## Fe3Au (Pm-3m)
DFT (PBEsol) results
DOS within ~0.2 eV of E_F: 0.958 states/eV per atom
mean Fermi velocity ⟨v_F⟩: 3.636 10⁵ m/s
spin polarization near E_F: -69.45 %
largest local spin magnetic moment μ_spin: 2.614 μB
modulus of rigidity (Hill average): 72.76 GPa
E_VRH: 193.1 GPa

## Sr2PbTi3O9 (P4/mmm), at 8 GPa
DFT (PBE) results
remark: doubtful
harmonic average of the effective mass of holes over crystal directions: 1.429 mₑ

## SnSi5Ge6 (C2), +1% axial strain in the [010] direction
AM05 results
cell volume per atom: 22.7 Å³ per atom

## Bi2RuAlO6 (P4/mmm)
DFT (PBE) results
cell volume per atom: 11.8 Å³ per atom

## Sr2PbNbO6 (I4/m)
DFT (PBE) results
DOS within ~0.2 eV of E_F: 0.217 states/eV per atom
relative energy vs. the P4/mmm polymorph: -112.0 meV atom⁻¹

## NbZrTaS6 (P3m1)
DFT (PBEsol) results
remark: doubtful: it includes the strain energy of another functional's geometry
ΔH_f: -1.14 eV/atom

## HfTe2 (P-3m1)
revTPSS results
DOS within ~0.2 eV of E_F: 0.291 states/eV per atom
mean Fermi velocity ⟨v_F⟩: 5.212 10⁵ m/s

## Sr2BiTaO6 (Pmm2), under 2 GPa
DFT (PBEsol) results
unit cell dimension a: 3.953 Å
lattice constant b: 7.709 Å
cell parameter along the c axis: 5.290 Å
density ρ: 6.811 g/cc
average nearest-neighbor distance ⟨d_NN⟩: 2.079 Å
d_min(O–first shell): 1.857 Å

## bismuth telluride, free-standing 2D crystal, under an in-plane biaxial strain of +1%
PBE+D3(BJ) results
ionization energy: 5.46 eV

## InGa2AlS6 (Cm)
DFT (PBEsol) results
remark: doubtful
harmonic average of the effective mass of holes over crystal directions: 1.122 mₑ

## VCoSi2 (P4/mmm)
DFT (PBE) results
DOS within ~0.2 eV of E_F: 0.881 states/eV per atom
mean Fermi velocity ⟨v_F⟩: 1.917 10⁵ m/s

## Bi5SbSe6 (P3m1)
DFT (LDA) results
ΔH_f: -0.25 eV/atom

## Hg5Se2Te3 (C2), +1.5% (001) biaxial strain
DFT (LDA) results
energy relative to the unstrained structure: 1.941 meV atom⁻¹
⟨σ_∥⟩ (tension positive): 0.725 GPa

## MgZnSbI (P3m1)
DFT (PBEsol) results
lowest zone-centre optic mode frequency (negative when imaginary): 30.30 1/cm

## Mn2STe (Pm), under uniaxial strain of +1.5% in the [100] direction, other dimensions fixed
hybrid DFT (HSE06) results
net magnetic moment μ: 0.00 μB/atom

## Ag3AsS3 (R3c)
TPSS results
calculated min. direct gap: 1.633 eV
expt.: smallest direct gap = 2.17 eV (optical absorption)